| Formula | Symmetry | Method | Mean atomic volume [A^3/atom] | measured |
|---|---|---|---|---|
| rhombohedral SnCo4Zr3 | R-3m | r2SCAN | 16.0 | - |
| hexagonal AcKTe2 | P63/mmc | PBEsol | 40.9 | - |
| monoclinic MoLa2O6 | C2 | HSE06 | 15.8 | MoLa2O6 (I-42m): volume = 14.85 Å³/atom (diffraction) |
| Cs2CoSe2 | Ibam | r2SCAN+rVV10 | 34.3 | - |